Calculated properties

hexagonal Co3Mn (P6_3/mmc) was studied in HISS, where its calculated bandgap energy equals 0.00 eV.
Within HSE03, orthorhombic Al12W2NbTi (Pmmm) (+1.5% [100] uniaxial strain, lateral dimensions fixed) is found to have a calculated bandgap energy of 0.00 eV.
Hf4Mn (Ibam) was studied in AM05, where its calculated bandgap energy equals 0.00 eV.
Within DFT-r2SCAN, orthorhombic Ga5Co6Ge (Cmmm) (NM calculation) is found to have a calculated bandgap energy of 0.00 eV.
Within r2SCAN0, Ag2ZnSiO4 (I-4) is found to have a calculated bandgap energy of 3.10 eV.
tetragonal Mo5Ge3 (I4/mcm) (-1.5% axial strain in the [001] direction) was studied in DFT-PBEsol, where its calculated bandgap energy equals 0.00 eV. As measured, unstrained Mo5Ge3 (I4/mcm) has a band gap of 0 eV (metallic, no gap).
Within HSE06+D3(BJ), monoclinic C14H10P2 (P2_1/c) is found to have a calculated bandgap energy of 2.95 eV.
monoclinic C12H6Se6 (C2/c) (pressurized to 2 GPa) was studied in RS-DDH, where its calculated bandgap energy equals 1.82 eV.
Within B1WC, trigonal Zn5Hg3S7Se (P3m1) is found to have a calculated bandgap energy of 1.32 eV.
Within DFT-PBEsol, trigonal SnFe2Ba3O9 (P-3m1) is found to have a calculated bandgap energy of 0.00 eV.
rhombohedral NiV2TiSi2 (R-3m) (biaxial ε∥ = -4.5%, (0001) plane) was studied in MS1, where its calculated bandgap energy equals 0.00 eV.
Within PBE0-1/3, monoclinic H4ZnO2F2 (C2/m) is found to have a calculated bandgap energy of 8.46 eV.
Within LDA+SOC, alpha-molybdenum ditelluride ([1-100]–[0001] shear strain: +4.5%) is found to have a calculated bandgap energy of 0.72 eV. As measured, unstrained MoTe2 (2H, P63/mmc) has a band gap of 0.88 eV (300 K, infrared measurement at ambient conditions).
Within PBEsol+DMFT, B11 AuTi is found to have a calculated bandgap energy of 0.00 eV.
Within HISS, tetragonal Pt4Zr3As4 (I-42m) is found to have a calculated bandgap energy of 1.30 eV.
Within DFT-PBEsol, tetragonal Fe5Nb4Sc (P4/mmm) (+1.2% axial strain in the [100] direction) is found to have a calculated bandgap energy of 0.00 eV.
Within rev-vdW-DF2, hexagonal Zn4ScHf (P6_3mc) is found to have a calculated bandgap energy of 0.00 eV.
Within HSE12s+SOC, La2Cu2O5 (Pbam) (-1.2% biaxial strain in the (001) plane) is found to have a calculated bandgap energy of 0.00 eV.
Within DFT-HSE06, orthorhombic Ga4InP2As3 (Imm2) (-2% axial strain in the [010] direction) is found to have a calculated bandgap energy of 1.47 eV.
Within DFT-r2SCAN, monoclinic ZnCu2GeSe3Te (Cm) is found to have a calculated bandgap energy of 0.00 eV.
Within HSE12, Ga3AlN3P (R3m) is found to have a calculated bandgap energy of 1.21 eV.
trigonal Bi2CN2O2 (P-3m1) was studied in GW (G0W0 from r2SCAN), where its calculated bandgap energy equals 2.84 eV.
Within HSE06+D3(BJ), monoclinic Ti2ZrHfTe8 (P2/m) (-0.75% axial strain in the [100] direction) is found to have a calculated bandgap energy of 0.00 eV.
Within LDA (VWN), rhombohedral SnNiIrZr (R3m) is found to have a calculated bandgap energy of 0.00 eV.
Within HSE03, tetragonal Ta8V (I4/mmm) is found to have a calculated bandgap energy of 0.00 eV.
monoclinic PtTaS2Se2 (P2/m) (pressurized to 4 GPa) was studied in HSE06+D3(BJ), where its calculated bandgap energy equals 0.00 eV.
Within vdW-DF2, La2Y4Li5Ag (I4/mmm) is found to have a calculated bandgap energy of 0.00 eV.
Within HSE06+D3(BJ), NS2 (P42nm) is found to have a calculated bandgap energy of 2.15 eV.
hexagonal Fe6PtMn (P-6m2) was studied in DFT-r2SCAN, where its calculated bandgap energy equals 0.00 eV.
Hf2ZrSnS8 (P2) was studied in GW (G0W0 from PBEsol), where its calculated bandgap energy equals 1.03 eV.
Within HLE17, tetragonal magnesium acetylide (P4_2/mnm) (biaxial ε∥ = -1.5%, (100) plane) is found to have a calculated bandgap energy of 3.49 eV.
orthorhombic Cu4MgCaO6 (Pmm2) was studied in DFT-r2SCAN, where its calculated bandgap energy equals 0.00 eV.